First-principles data

Formula; Space group; System; Functional; Remark; Result; expt.
SnPbLa2O6; P4/mmm; -; MACE-MPA-0 (machine-learned potential); without LO-TO splitting; highest optical phonon frequency at Γ 624 1/cm; -
Cs2TiGe3O9; P63/m; -0.75% biaxial strain in the (0001) plane; PET-MAD-S 1.6 (machine-learned potential); -; volume per atom 15.5 A^3/atom; unstrained Cs2TiGe3O9 (P63/m): volume 15.46 Å³/atom (diffraction)
SnVTe4; P3m1; spins ferromagnetic; DFT-r2SCAN; -; net spin moment 0.27 μB per atom; -
zinc blende gallium bismide; -; -; DFT (LDA); without LO-TO splitting; highest optical phonon frequency at Γ 185 1/cm; -
Ga4Al4P3As5; Pm; -; DFT-PBEsol; -; "lattice constant a 6.822 Å; length of lattice vector b 3.941 Å; c-axis lattice parameter 12.96 Å; calculated density 4.071 g/cm³; avg. NN distance rNN 2.397 Å; angle β between the conventional lattice vectors a and c 90.00 °"; -
In3PSb2; I4/mmm; at 3 GPa; DFT (LDA); -; N(E) within ~0.2 eV of EF 0.531 states/eV per atom; -
α-cristobalite silicon(IV) oxide; P41212; -1% uniaxial strain along [110]; non-SCC DFTB (tight binding); -; volume per atom 13.4 A^3/atom; unstrained SiO2 (P41212): volume 14.35 Å³/atom (diffraction)
In3AlSc2N6; C2/m; +3.38% shear strain between [100] and [010]; GW (G0W0 from PBEsol); -; theoretical direct gap Eg,dir 2.995 eV; -
ZrHf3Se8; P2/m; -0.75% biaxial strain in the (100) plane; HSE06@PBE; doubtful: the step to a band edge, which was taken from another method's bands, may not hold here; theoretical direct gap Eg,dir 1.110 eV; -
Ga2InP3; P3m1; on the lattice of InGa2As3; DFT-PBEsol; -; theoretical direct gap Eg,dir 0.261 eV; -
InB7P5As3; Cm; -; vdW-DF-C09; -; N(E) within ~0.4 eV of EF 0.053 states/eV per atom; -
InFe2O4; R-3m; no spin; rSCAN; -; volume per atom 10.8 A^3/atom; -